Formula & Symmetry & System & Theory & Result & lab value \\
\hline
Rb$_2$SnSb$_2$ & C2/c, #15 & S substitutional on Sb (SSb), on 1 of 12 sublattice sites & r2SCANh & theoretical width of the largest electronic gap close to E$_F$ 0.851 eV; theoretical energy gap between occupied and unoccupied states 0.851 eV; total magnetization of the cell 1 μ_B; largest on-site spin moment 0.161 μ_B & - \\
CsAuI$_4$O$_{12}$ & C2, #5 & - & HSE & theoretical width of the largest electronic gap close to E$_F$ 3.674 eV; theoretical energy gap between occupied and unoccupied states 3.674 eV & band gap = 2.6 eV \\